DFT results

crystal  space group  method  remark  V/N [Å3/atom]  lab value
alpha-cuprous azide  -  SCAN  -  12.2  -
tantalum(V) chloride  C2/m, no. 12  B3LYP  it relaxed far from the starting structure  103.5  volume = 26.38 Å³/atom (193 K, diffraction)
lithium azide  C2/m, no. 12  r²SCANh  -  10.7  -
marcasite-type ruthenium diantimonide  Pnnm, no. 58  SCAN  -  21.2  volume = 21.05 Å³/atom (diffraction)
Tl2CdSnSe4  I-42m, no. 121  r²SCAN0  -  28.7  -
spinel LiTi2O4  Fd-3m, no. 227  revPBE  -  11.0  volume = 10.55 Å³/atom (diffraction)
Cs2CdGe3S8  P212121, no. 19  r²SCANh  -  29.9  volume = 28.32 Å³/atom (293 K, diffraction)
iron(II) metasilicate orthopyroxene  -  revPBE+D3  D3 may have made this false; it relaxed far from the starting structure  11.3  volume = 10.94 Å³/atom (diffraction)
Ce3Pd3Bi4  I-43d, no. 220  vdW-DF-cx  -  24.4  -
KSbSe2  P-1, no. 2  r²SCAN+D3  -  30.2  volume = 30.48 Å³/atom (diffraction)
Sn4As3  R-3m, no. 166  revPBE+D3  -  24.3  volume = 24.76 Å³/atom (diffraction)
lithium fluoride  -  GGA-PBEsol  -  8.0  volume = 8.17 Å³/atom (diffraction)
KV2O4(IO3)3  Ima2, no. 46  PBE+U  -  16.0  volume = 15.30 Å³/atom (293 K, diffraction)
312 MAX phase Ti3GeC2  -  r²SCANh  -  12.2  -
CeRu2Si2  I4/mmm, no. 139  HSE06+D3  -  16.5  volume = 17.15 Å³/atom (diffraction)
zircon-type scandium orthophosphate  -  BEEF-vdW  -  10.8  volume = 10.43 Å³/atom (diffraction)
TlAgTe2  I-4m2, no. 119  optB86b-vdW  -  29.1  volume = 29.23 Å³/atom (diffraction)
MgZn2-type GdRu2  -  GGA-PBE  -  18.1  -
Sr2Si5N8  Pmn21  r²SCAN+rVV10  -  12.1  -
K2EuGeSe5  P21/c  optB86b-vdW  -  28.5  volume = 29.22 Å³/atom (167 K, diffraction)
La3CuGeSe7  P63, no. 173  MS2  -  25.5  volume = 25.46 Å³/atom (diffraction)
hcp cadmium metal  -  r²SCAN+rVV10  -  21.4  volume = 21.59 Å³/atom (diffraction)
Cs2AgVS4  Fddd, no. 70  BEEF-vdW  -  33.5  volume = 30.87 Å³/atom (diffraction)
BaGa4Se7  Pc  LAK  -  28.2  volume = 26.01 Å³/atom (93 K, diffraction)